DFT results

With r²SCAN, we obtain for Cu4LaSi2 [Cmmm, no. 65] an E_form of -0.40 eV atom⁻¹.
Calculations on Ga2Ba3N4 [Pnna, no. 52] with r2SCAN+rVV10 yield an average volume per atom of 17.9 Å³/atom. In experiments on Ga2Ba3N4 (Pnna), the volume is 18.23 Å³/atom (diffraction).
With r²SCAN, we obtain for Mg2Ga [P-62c] a G of 24 GPa and a tensile modulus of 62 GPa.
Calculations on AlZn2AgO4 [I-42m, no. 121] with r²SCAN yield an E_form of -1.82 eV atom⁻¹.